Computed values

ZrCr₃N₄ (space group #65)
functional: PET-OMat-S (machine-learned potential)
remark: not the ground state; without LO-TO splitting
top zone-centre optical mode: 604 1/cm

wurtzite cadmium sulfide (space group #186)
functional: PBE
remark: without LO-TO splitting
top zone-centre optical mode: 282 1/cm
experiment: CdS (F-43m): highest zone-centre phonon = 246 cm⁻¹ (film, 4.1 nm, 100 K, in situ resonant Raman)

Zn₂GeO₃ (space group #156)
functional: LDA
remark: without LO-TO splitting
top zone-centre optical mode: 556 1/cm

Cs₂GeI₆ (space group #225)
functional: PW91
remark: without LO-TO splitting
top zone-centre optical mode: 149 1/cm

InTaO4 (space group P2/c), on the lattice of GdTaO4
functional: PBE
remark: without LO-TO splitting
top zone-centre optical mode: 749 1/cm
experiment: unstrained InTaO4 (P2/c): highest zone-centre phonon = 829 cm⁻¹ (powder, Raman scattering)

InTe (space group P63/mmc), on the lattice of InSe
functional: r2SCAN+D3(BJ)-ATM
remark: without LO-TO splitting
top zone-centre optical mode: 241 1/cm

In2AlP2As (space group P3m1)
functional: PBEsol
remark: without LO-TO splitting
top zone-centre optical mode: 370 1/cm

InBNSb (space group P3m1), +2.4% biaxial strain in the (0001) plane, other dimensions held
functional: PET-MAD-S 1.6 (machine-learned potential)
remark: without LO-TO splitting
top zone-centre optical mode: 877 1/cm

Sc₂AlN₃ (space group #146)
functional: PBEsol
remark: without LO-TO splitting
top zone-centre optical mode: 702 1/cm

WMoTe₄, nanosheet, in-plane εxx = εyy = +1%
functional: PBEsol
remark: without LO-TO splitting
top zone-centre optical mode: 285 1/cm

PbSnSTe (space group #59)
functional: r2SCAN
remark: without LO-TO splitting
top zone-centre optical mode: 168 1/cm

C₃Si (space group #115), (001) biaxial strain, ε = +2%
functional: PBEsol
remark: without LO-TO splitting
top zone-centre optical mode: 1030 1/cm

In₃AlO₆ (space group #146), (0001) biaxial strain, ε = -3.6%
functional: r2SCAN
remark: without LO-TO splitting
top zone-centre optical mode: 696 1/cm

zinc-blende ZnO
functional: PBEsol+D3(BJ)
remark: without LO-TO splitting
top zone-centre optical mode: 428 1/cm
experiment: ZnO (P63mc): highest zone-centre phonon = 552 cm⁻¹ (the silent B1 mode, at 10 K, by inelastic neutron scattering, on a single crystal)

Al3PAsSb (space group Cm)
functional: PBE
remark: without LO-TO splitting
top zone-centre optical mode: 404 1/cm

YGa₂AlN₄ (space group #119)
functional: PET-MAD-S 1.6 (machine-learned potential)
remark: without LO-TO splitting
top zone-centre optical mode: 716 1/cm